{"compound": "Pt3PdTe8", "space_group": "R-3m", "system": "on the lattice of Pt3PdSe8", "method": "HSE06+D3(BJ)", "theoretical band gap [eV]": 0.00}
{"compound": "C16H12N2O8PtS4", "space_group": "P-1, #2", "system": "P = 4 GPa", "method": "HSE06+D3(BJ)", "remark": "doubtful: the cell isn't fully relaxed", "theoretical band gap [eV]": 1.91}
{"compound": "θ-tantalum(III) nitride", "space_group": "P-6m2, #187", "system": "(10-10) plane strained biaxially by -1.2%", "method": "HSE03", "theoretical band gap [eV]": 0.00, "measured": "unstrained TaN (ε, hexagonal, P-62m): band gap 0 eV (a metal, no gap)"}
{"compound": "Sr4Hf3O10", "space_group": "I4/mmm, #139", "system": "P = 15 GPa", "method": "hybrid DFT (HSE06)", "theoretical band gap [eV]": 5.35}
{"compound": "HfTi2SnS8", "space_group": "P3m1", "system": "at 3 GPa", "method": "B3PW91", "theoretical band gap [eV]": 1.34}
{"compound": "CBrN", "space_group": "I4mm, #107", "system": "P = 4 GPa", "method": "HLE17", "theoretical band gap [eV]": 5.05}
{"compound": "MgAg2SnS4", "space_group": "P-42m", "method": "r2SCANh", "theoretical band gap [eV]": 1.61}
{"compound": "CaMoO3", "space_group": "I4/mcm, #140", "system": "with the lattice vectors of SrMoO3", "method": "hybrid DFT (HSE06)", "theoretical band gap [eV]": 0.00}
{"compound": "SnPb5S6", "space_group": "P2/m, #10", "method": "mBEEF", "theoretical band gap [eV]": 0.49}
{"compound": "1T-phase tungsten(IV) selenide", "method": "GFN1-xTB (tight binding)", "theoretical band gap [eV]": 0.00, "measured": "WSe2 (2H, P63/mmc): band gap 1.3 eV (time-resolved ARPES)"}
{"compound": "FeTaTe3", "space_group": "P21/m, #11", "system": "ferromagnetic order", "method": "HSE06+D3(BJ)", "theoretical band gap [eV]": 0.00}
{"compound": "ZrTi2PdSi4", "space_group": "Pm, #6", "system": "(010) plane strained biaxially by +2.4%", "method": "LAK", "theoretical band gap [eV]": 0.00}
{"compound": "ZnAl2GeO6", "space_group": "P-3m1, #164", "system": "with the lattice vectors of ZnGa2GeO6", "method": "DFT (LDA)", "theoretical band gap [eV]": 0.00}
{"compound": "Co4PtPd4", "space_group": "I4/mmm, #139", "method": "DFT-PBEsol", "theoretical band gap [eV]": 0.00}
{"compound": "ZrSnSe2Te2", "space_group": "P-3m1", "method": "hybrid DFT (HSE06)", "theoretical band gap [eV]": 0.00}
{"compound": "LaAlC", "space_group": "Cmcm, #63", "method": "HISS", "theoretical band gap [eV]": 0.00}
{"compound": "Hf2Zr2Al3", "space_group": "P6/mmm, #191", "system": "(0001) plane strained biaxially by +1%", "method": "DFT (LDA)", "theoretical band gap [eV]": 0.00}
{"compound": "W2Mo2SSe7", "space_group": "P3m1, #156", "system": "(0001) plane strained biaxially by +0.5%", "method": "HSE06@PBE", "theoretical band gap [eV]": 0.96}
{"compound": "Sr2ZrTiO6", "space_group": "P4/mmm", "method": "evGW0@PBEsol", "theoretical band gap [eV]": 4.11}
{"compound": "HgScAu", "space_group": "P-62m", "method": "hybrid DFT (HSE06)", "theoretical band gap [eV]": 0.00}
{"compound": "HgCoS2", "space_group": "P63/mmc", "system": "on the lattice of AuCoS2", "method": "DFT (r2SCAN)", "theoretical band gap [eV]": 0.00}
{"compound": "K3ScH2F4", "space_group": "C2/m, #12", "method": "vdW-DF-C09", "theoretical band gap [eV]": 3.72}
{"compound": "ZrNH", "space_group": "F-43m, #216", "method": "hybrid DFT (HSE06)", "theoretical band gap [eV]": 2.74}
{"compound": "La2BiTe", "space_group": "Cmme, #67", "system": "(001) plane strained biaxially by +0.75%", "method": "optB88-vdW", "theoretical band gap [eV]": 0.00}